Simulation summary

Task: estimate the rigid-ion Morse (force field) result for MgO6Zn5 (space group C2, no. 5).
Answer: volume 11.7 Å³ per atom

Q: What does r2SCAN meta-GGA give for CsK4 (space group C2/m)?
A: The volume is 84.6 Å³ per atom.

Q: What does DFT (PBEsol) give for MgO2Zn (space group Pmc21, no. 26)?
A: The volume is 11.9 Å³ per atom.

Q: What does MACE-MPA-0+D3(BJ) (machine-learned potential) give for GaInO4Zn (space group R3m, no. 160)?
A: The volume is 12.0 Å³ per atom.

Q: What does DFT (PBEsol) give for Al2Ru3Zr (space group P-3m1, no. 164)?
A: The volume is 14.5 Å³ per atom.

Task: estimate the optB88-vdW result for BiSbSeTe2 (space group R3m, no. 160).
Answer: volume 33.7 Å³ per atom

Task: estimate the rigid-ion Morse (force field) result for alpha-quartz GeO2 (space group P3221, no. 154).
Answer: volume 16.6 Å³ per atom
When it is measured, the volume is 13.54 Å³/atom (298 K, diffraction).

Q: What does PET-MAD-S 1.6 (machine-learned potential) give for AuBi2PdSn6 (space group P2, no. 3)?
A: The volume is 26.1 Å³ per atom.

Q: What does r2SCAN meta-GGA give for LiZr (space group P4/nmm, no. 129)?
A: The volume is 21.9 Å³ per atom.

Q: What does DFT (PBE) give for CdTi (space group P4/nmm, no. 129)?
A: The volume is 19.2 Å³ per atom.
Experimentally, it has a volume of 18.88 Å³/atom (diffraction).

Q: What does DFT (PBEsol) give for AlHf4N2Sc (space group P-6m2, no. 187)?
A: The volume is 16.4 Å³ per atom.

Task: estimate the DFT (PBE) result for bcc Fe (space group Im-3m).
Answer: volume 11.3 Å³ per atom
Measurements on it find a volume of 11.84 Å³/atom (diffraction).

Q: What does r2SCAN meta-GGA give for Si11Sn (space group Pmm2, no. 25)?
A: The volume is 21.1 Å³ per atom.

Q: What does SevenNet-0 (machine-learned potential) give for Hf2O9Pb3Ti (space group P3m1, no. 156)?
A: The volume is 14.0 Å³ per atom.

Task: estimate the DFT (PBEsol) result for O4SnTi (space group Cmmm, no. 65).
Answer: volume 11.3 Å³ per atom

Task: estimate the SevenNet-0 (machine-learned potential) result for L10-ordered GaMn.
Answer: volume 13.5 Å³ per atom

Task: estimate the rev-vdW-DF2 result for rucklidgeite (Bi2PbTe4) (space group R-3m, no. 166).
Answer: volume 34.7 Å³ per atom

Q: What does PET-OMat-S (machine-learned potential) give for fcc Yb?
A: The volume is 29.7 Å³ per atom.
Measurements on Yb (Fm-3m) find a volume of 41.28 Å³/atom (diffraction).

Q: What does WC give for TiO2 (space group P6222)?
A: The volume is 19.7 Å³ per atom.
Experimentally, TiO2 (P42/mnm) has a volume of 10.41 Å³/atom (diffraction).

Q: What does rigid-ion Morse (force field) give for Ge3O8Ti (space group P2, no. 3)?
A: The volume is 9.6 Å³ per atom.

Q: What does DFT-LDA give for AgAlSSe (space group I212121, no. 24)?
A: The volume is 21.7 Å³ per atom.

Q: What does DFT (PBE) give for O2W (space group P21/c, no. 14)?
A: The volume is 10.2 Å³ per atom.
Measurements on it find a volume of 11.09 Å³/atom (diffraction).

Task: estimate the DFT (PBEsol) result for Al4PSb3 (space group P-43m, no. 215).
Answer: volume 26.7 Å³ per atom

Task: estimate the MACE-MPA-0+D3(BJ) (machine-learned potential) result for Ba2O6TiZr (space group P4mm, no. 99).
Answer: volume 14.2 Å³ per atom